DFT results

1. MgSiN2 (space group R3m, No. 160), -1.5% (0001) biaxial strain: HSE06@PBE calculated direct band gap 3.001 eV [experimental value: MgSiN2 (Pna21): smallest direct gap 6.35 eV (film, optical transmittance)]
2. Na2ZnSe2 (space group Ibam): PBEsol (remark: without LO-TO splitting) top zone-centre optical mode 234 cm^-1
3. CaSrTi2O6 (space group Amm2, No. 38), -1% (001) biaxial strain: r2SCAN volume per atom 11.6 A^3/atom
4. Y6ScAlN8 (space group C2/m, No. 12): PET-OMAD-S (machine-learned potential) lowest zone-centre optic mode frequency (negative when imaginary) -52.44 cm^-1